PBEsol predicts that body-centered cubic molybdenum has a volume of 15 Å³ per atom. In the lab, it shows a volume of 15.59 Å³/atom (diffraction).
MACE-MPA-0 (machine-learned potential) predicts that tetragonal ZrNbC2 in P4/nmm (superlattice with 2/2 periodicity) has a volume of 12 Å³ per atom.
EAM (force field) predicts that PtCu3 in Pmmm (remark: doubtful: it relaxed to a cell whose proportions differ from the given one's by over 8%) has a volume of 12 Å³ per atom.
PBEsol predicts that C15 ZrMo2 in Fd-3m (at 2.5 GPa) has a volume of 18 Å³ per atom. As measured, ZrMo2 (Fd-3m) at ambient pressure has a volume of 18.15 Å³/atom (diffraction).
PBEsol+D3(BJ) gives tetragonal Ca2ZnN2 in I4/mmm a volume of 15 Å³ per atom. Experimentally, Ca2ZnN2 (I4/mmm) has a volume of 16.26 Å³/atom (diffraction).
PET-OMAD-S (machine-learned potential) predicts that rhombohedral TaTiC2 in R-3m has a volume of 10 Å³ per atom.
PBE predicts that hcp scandium in P63/mmc (at 1.5 GPa) has a volume of 24 Å³ per atom. In experiments on Sc (P63/mmc) at ambient pressure, the volume is 24.81 Å³/atom (diffraction).
r²SCAN predicts that rutile germanium dioxide in P42/mnm ((001) in-plane biaxial strain of -0.5%) has a volume of 9 Å³ per atom. As measured, unstrained GeO2 (P42/mnm) has a volume of 9.21 Å³/atom (diffraction).
PBEsol predicts that trigonal Pb2SSe in P3m1 has a volume of 27 Å³ per atom.
r²SCAN gives rhombohedral BaTiO3 in R3m a volume of 13 Å³ per atom. Measurements on BaTiO3 (R3m) find a volume of 12.84 Å³/atom (diffraction).
LDA gives Heusler LiIrGa2 (at 3 GPa) a volume of 13 Å³ per atom. Measurements on LiIrGa2 (Fm-3m) at ambient pressure find a volume of 13.53 Å³/atom (diffraction).
PET-OMat-S (machine-learned potential) gives cubic AgZn in Fd-3m a volume of 16 Å³ per atom. In experiments on AgZn (Pm-3m), the volume is 15.72 Å³/atom (diffraction).
r²SCAN gives rock-salt CaO in Fm-3m (at 4 GPa) a volume of 13 Å³ per atom. Experiment gives CaO (Fm-3m) at ambient pressure a volume of 13.91 Å³/atom (diffraction).
EAM (force field) gives tetragonal TaMo2 in I4/mmm a volume of 16 Å³ per atom.
PBEsol gives tetragonal TaMo in P4/nmm (superlattice with 2/2 periodicity) a volume of 16 Å³ per atom.
PBEsol predicts that AlBP2 in P-4m2 has a volume of 16 Å³ per atom.
PBEsol gives CrB-type nickel monoboride a volume of 8 Å³ per atom. Measurements on it find a volume of 8.02 Å³/atom (diffraction).
LDA predicts that fluorite-type niobium dihydride in Fm-3m has a volume of 8 Å³ per atom. Measurements on it find a volume of 7.92 Å³/atom (diffraction).
r²SCAN predicts that hexagonal Ti2ScN in P63/mmc has a volume of 15 Å³ per atom.
PBEsol gives 3C-SiC in F-43m (+2% uniaxial strain along [001]) a volume of 10 Å³ per atom. In experiments on unstrained SiC (F-43m), the volume is 10.35 Å³/atom (diffraction).
PET-OMAD-S (machine-learned potential) predicts that rhombohedral Ga3AlP4 in R3m has a volume of 20 Å³ per atom.
PBEsol gives anatase (titanium dioxide) a volume of 11 Å³ per atom. Experimentally, it has a volume of 11.37 Å³/atom (298 K, diffraction).
PBEsol gives beta-lithium aluminide in Fd-3m (+1.5% uniaxial strain parallel to [111]) a volume of 16 Å³ per atom.
PBEsol predicts that cubic BeHg3Te4 in P-43m has a volume of 31 Å³ per atom.